Computed values

Crystal  Space group  Case  Method  Remark  Result  expt.
Zn8FeMgO10  P1, no. 1  -  PBE+U  -  largest atomic spin magnetic moment 3.720 μB  -
R-niobia  -  +0.5% axial strain in the [010] direction  SevenNet-l3i5 (machine-learned potential)  -  total energy per atom referenced to zero strain 0.208 meV/atom; tension-positive uniaxial stress 0.935 GPa  -
Ga3CoTb  Pm-3m, no. 221  -  PBE  -  cell parameter a 6.336 Å  -
1T-platinum ditelluride  -  +1% isotropic strain within the (10-10) plane  LDA  doubtful  mean Fermi speed 5.377 10⁵ m/s  -
ordered In0.2Al0.8P0.5Sb0.5  Cm, no. 8  -  mBJ  -  harmonic average of the effective mass of holes over crystal directions 0.374 m_e  -
α-aluminium oxide  R-3c, no. 167  -  PBEsol  doubtful  harmonic average of the effective mass of holes over crystal directions 1.188 m_e  -
Cu2FeSnS4 (copper iron tin sulfide)  I-42m, no. 121  -  LDA  -  cell volume per atom 18.7 Å^3/atom  volume 19.91 Å³/atom (diffraction)
CoSi2 (cobalt disilicide)  P6/mmm, no. 191  -  PBEsol  -  net spin moment 0.14 μB/atom  -
MoSe2 (molybdenum(IV) selenide)  -  2D form  HSE06  -  E_vac − E_VBM 5.73 eV  -
ordered W0.5Mo0.5S1.5Te0.5  P3m1, no. 156  -1.5% isotropic strain within the (0001) plane  HSE06  -  calculated lowest direct bandgap 1.443 eV  -
BiPb2TaO6  C2/m  -  r2SCAN  -  D_calc 9.921 g/cm³; ⟨dNN⟩ 2.133 Å; cell parameter a 10.12 Å; lattice constant b 5.892 Å; cell length c 6.127 Å; cell angle beta (conventional cell) 124.4 deg  -
ordered Mg0.5Zn0.25Cd0.25O  P-4m2, no. 115  +2% axial strain in the [110] direction  PBEsol  -  cell volume per atom 12.9 Å^3/atom  -